Simulation summary

compound, space group, system, experiment, method, result
YAg2In, -, "(110)-cut slab, ca. 10 Å thick", -, HSEsol, computed band gap 0.0 eV
Cd4Hg2Se5Te, "Cm, monoclinic", "neutral Cd-site vacancy (site 2 of 4), relative to the pure elements, supercell of 36 atoms", -, DFT-PBEsol, formation energy 2.8 eV
La2Pd3AuAs4, "P-4m2, tetragonal", "neutral La-site vacancy, relative to the pure elements, supercell of 30 atoms", -, DFT-r2SCAN, formation energy 4.6 eV
Sc2TiRu3Si3, "Cm, monoclinic", "Sb replacing Si (next to 3 Ru, 4 Sc and 2 Ti), 1-in-9 replacement", -, HLE17, density of states within about 0.4 eV of the Fermi level 0.489 states/eV per atom
YLu2Sc3Pd6, Immm, -, -, PET-OMAD-S (machine-learned potential), transverse speed of sound in a polycrystal 1.809 km/s; elastic Debye temperature 228.8 K
HfZrSe3Te, "Pm, monoclinic", "neutral Se-on-Te antisite (next to 1 Hf and 2 Zr), relative to the pure elements, supercell of 24 atoms", -, r2SCAN+D3(BJ), formation energy -0.8 eV
1T-niobium disulphide, "P-3m1, trigonal", -, -, optB88-vdW, density of states within about 0.4 eV of the Fermi level 0.541 states/eV per atom
SrCa2YSe4, "P2/m, monoclinic", "neutral Sr-site vacancy, 32 atoms/cell", -, DFT-HSE06, density of states within about 0.4 eV of the Fermi level 0.187 states/eV per atom
CrIn2Se4, Imma, -, -, PET-OMat-S (machine-learned potential), shear modulus (Hill average) 16.50 GPa; Young's modulus (Hill average) 44.28 GPa; Poisson's ratio (Hill average) 0.342; longitudinal speed of sound in a polycrystal 3.557 km/s; transverse speed of sound in a polycrystal 1.743 km/s; elastic Debye temperature 196.5 K
Fe3Co2Ga3, "R3m, rhombohedral", "neutral Co-site vacancy (8-fold site), relative to the pure elements, supercell of 48 atoms", -, DFT-PBEsol, formation energy 1.0 eV
Na3VBr6, "C2, monoclinic", "neutral Na-site vacancy (site 2 of 3), 30 atoms/cell", -, r2SCAN+D3(BJ)-ATM, net spin moment of the cell 5 μB; largest spin moment on one atom 1.707 μB
(0001) magnesium boron nitride surface, "P63/m, hexagonal", 11.2 Å thick film, -, DFT-HSE06, ionization energy 5.5 eV
(010) Ti3V2C5 surface, "C2/m, monoclinic", 8.4 Å thick film, -, DFT-r2SCAN, work function 4.2 eV
zirconium trisulfide, "P21/m, monoclinic", -, "a = 5.124, b = 3.624, c = 8.98 Å (diffraction, on the paper's own axes)", r2SCAN+rVV10, lattice constant a 5.147 Å; lattice constant b 3.637 Å; lattice constant c 9.014 Å
Ba2Mg4GaSn3, "C222, orthorhombic", "Cd replacing Mg (site 2 of 3), 1-in-12 replacement", -, PET-OMAD-S (machine-learned potential), substitution energy 0.2 eV
MgPdGa, "P-6m2, hexagonal", "neutral Ga-on-Pd antisite, 36 atoms/cell", -, DFT-r2SCAN, density of states within about 0.4 eV of the Fermi level 0.312 states/eV per atom
TiAgAl2, "I-4m2, tetragonal", -, -, DFT-PBEsol, density of states within about 0.2 eV of the Fermi level 0.773 states/eV per atom; mean Fermi velocity 3.740 10⁵ m/s; shear modulus (Hill average) 53.61 GPa; Young's modulus (Hill average) 139.0 GPa; elastic constant C11 169.5 GPa; elastic constant C12 95.50 GPa
gamma-lead tetragermanate, -, "neutral O-site vacancy (site 2 of 5), 28 atoms/cell", -, DFT-r2SCAN, mean outward shift of the defect site's first shell of neighbours -0.111 Å; largest shift of a host atom 0.390 Å
CaPt2Zn, "C2/m, monoclinic", "neutral interstitial H atom, 36 atoms/cell", -, DFT-r2SCAN, density of states within about 0.4 eV of the Fermi level 0.329 states/eV per atom
MgCd4ZnTe6, P3m1, "Tl substituting for Cd (site 3 of 4), 1 in 12", -, DFT-r2SCAN, lattice constant a 4.580 Å; lattice constant c 22.69 Å; mean distance from the doped site to its 4 nearest neighbours 3.028 Å; change in volume per atom 1.337 %
Co3Ag2Cu2, "I4mm, tetragonal", -, -, BLYP, net magnetic moment 0.7 μB/atom
Pt2GeSn, "Pmmn, orthorhombic", "neutral Pt-site vacancy, relative to the pure elements, supercell of 32 atoms", -, PET-OMat-S (machine-learned potential), formation energy 1.2 eV
fct CoPt, -, "Mn replacing Pt, with 25% manganese", -, r2SCAN+SOC, "density of states within about 0.4 eV of the Fermi level 0.598 states/eV per atom; net spin moment of the cell 13.21 μB; largest spin moment on one atom 3.880 μB; largest orbital moment on one atom, in size 0.076 μB"
(100) MoNi5 surface, "Cmmm, orthorhombic", 5.3 Å thick film, -, DFT-PBEsol, surface energy 2.8 J/m2